First-principles data

| Formula | Symmetry | Case | Method | Remark | Result | experiment |
|---|---|---|---|---|---|---|
| Al2NiRu | P4/mmm | substitutional Ir on the Ru site, site fraction 1/8 | PBE | - | lattice constant a 3.003 Å; lattice constant c 5.722 Å; avg. dopant–NN distance (14 neighbors) 2.738 Å; volume change per atom 0.011 % | - |
| NiPd | Pmmn | - | PET-OMat-S (machine-learned potential) | - | wavenumber of the lowest-lying optical phonon at the Brillouin zone centre (negative if imaginary) 114.5 cm⁻¹ | - |
| silicon dioxide (SiO2) | P1 | - | rigid-ion Morse (force field) | - | cell volume per atom 18 Å3/atom | volume 14.74 Å³/atom (diffraction) |
| AsB3BiSb (11-20) | P3m1 | film 7.3 angstroms in thickness | LAK | - | CBM depth below vacuum 4.2 eV | - |
| AuCo3 (111) | Pm-3m | film 8.4 angstroms in thickness | PBEsol | - | calculated band-gap energy 0.0 eV | - |
| zinc tungsten oxide (ZnWO4) | P2/c | substitutional N on the O site (3-fold site), 6.25% N-doped | PBEsol | - | net spin magnetic moment per cell 1 μB; largest atomic spin magnetic moment 0.540 μB | - |
| anti-CdI2-type dititanium monoxide | - | - | PBE | - | ΔH_f -1.8 eV per atom | - |
| copper (Cu) | - | - | PBEsol | - | cell volume per atom 11 Å3/atom | volume 11.50 Å³/atom (diffraction) |
| NbS8W3 | P-6m2 | - | GFN1-xTB (tight binding) | - | density of electronic states g(E) within roughly 0.4 eV on either side of the Fermi level 0.258 states/eV per atom | - |
| Al3As4Ga3P2 | P3m1 | neutral Ga monovacancy (site 2 of 3), 36-site supercell, all Δμ = 0 relative to the elemental phases | PBEsol | doubtful | E_f 3.2 eV | - |
| titanium mononitride (TiN) | - | substitutional Cl on the N site, site fraction 1/16 | PBEsol | doubtful: the k-mesh, or the interpolation on it, may be too coarse | density of electronic states g(E) within roughly 0.4 eV on either side of the Fermi level 0.397 states/eV per atom | - |
| CdH2 (111) | Fm-3m | film 17.5 angstroms in thickness | r2SCAN | doubtful: the cells may differ in a second way, such as a distortion that only some of them made, so their differences needn't come from the stated change | geometric slab thickness excluding atomic radii 18.55 Å; shortest interatomic distance 1.711 Å | - |
| BiNaSSe (100) | Pmn21 | film 6.3 angstroms in thickness | PBE | - | mean nearest-neighbour distance 2.730 Å; geometric slab thickness excluding atomic radii 5.980 Å; shortest interatomic distance 2.653 Å | - |
| Sc2Ge2Te5 | P-3m1 | neutral Sc vacancy, 36-atom cell, from the pure elements | rev-vdW-DF2 | - | E_f 4.2 eV | - |
| B19′ NiTi (010) | - | film 11.9 angstroms in thickness | r2SCAN+rVV10 | doubtful: it includes the strain energy of another functional's geometry | surface energy 2.6 J m⁻² | - |
| SeTe5 | P2 | - | HSE06@PBE | - | calculated smallest direct gap 0.720 eV | - |
| BaO6SrZr2 | Amm2 | - | rigid-ion Morse (force field) | doubtful | Debye temperature from elastic wave velocities 555.5 K | - |
| S4Se2TeZn7 | R3m | substitutional Bi on the Zn site (site 5 of 7), site fraction 1/21 | AM05 | doubtful: it includes the strain energy of another functional's geometry | substitutional energy 2.4 eV | - |
| CdMgS5Zn3 (11-20) | R3m | film 3.9 angstroms in thickness | PBEsol | - | CBM depth below vacuum 3.6 eV | - |
| Ga4P3As | P3m1 | Ge substituting for As, 1 in 4 | MS2 | doubtful: the moment doesn't fit the electron count, so bands are partly filled on this k-mesh | net spin magnetic moment per cell 0.553 μB; largest atomic spin magnetic moment 0.059 μB | - |
| Al3AsNP (11-20) | P3m1 | film 5.5 angstroms in thickness | PET-OMAD-S+D3(BJ) (machine-learned potential) | - | surface energy 0.9 J m⁻² | - |
| MnP-type palladium monogermanide | Pnma | - | PBE | - | density of electronic states g(E) within roughly 0.4 eV on either side of the Fermi level 0.298 states/eV per atom | - |
| Pb3STe2 (100) | I4/mmm | film 11.1 angstroms in thickness | r2SCANh | doubtful: the step to a band edge, which was taken from another method's bands, may not hold here | calculated band-gap energy 0.5 eV | - |
| Sc2InN3 | C2/m | - | MACE-MPA-0 (machine-learned potential) | - | ΔH_f -1.2 eV per atom | - |
| MnFePtNi9 | P4mm | - | PBEsol | - | magnetic moment per atom 1.0 Bohr magnetons per atom | - |
| antifluorite dimagnesium stannide (111) | Fm-3m | film 11.8 angstroms in thickness | PBE | - | mean nearest-neighbour distance 2.891 Å; geometric slab thickness excluding atomic radii 9.249 Å; shortest interatomic distance 2.842 Å | - |
| CMo2NTi2 | I-4m2 | - | PBEsol | - | cell volume per atom 12 Å3/atom | - |
| CdCl2-type cobalt dichloride | - | 2D slab, 2L | LDA (VWN) | - | magnetic moment per atom 1.0 Bohr magnetons per atom | - |
| InGaAlP3 | P3m1 | (11-20) surface, 5.9 Å film | LDA | - | ionisation energy 5.7 eV | - |
| calcium difluoride (CaF2) | Pmc21 | - | HSE06@PBE | - | calculated smallest direct gap 9.103 eV | CaF2 (Fm-3m): smallest direct gap 12.1 eV (far-UV reflectance) |
| pyrargyrite silver orthothioantimonite | R3c | substitutional Pb on the Sb site, site fraction 1/4 | PBEsol | - | lattice constant a 10.58 Å; lattice constant c 9.168 Å; avg. dopant–NN distance (3 neighbors) 2.711 Å; volume change per atom -0.604 % | - |
| Al2Ga2Sr | C2/m | - | PBEsol | - | density of electronic states g(E) within roughly 0.4 eV on either side of the Fermi level 0.263 states/eV per atom | - |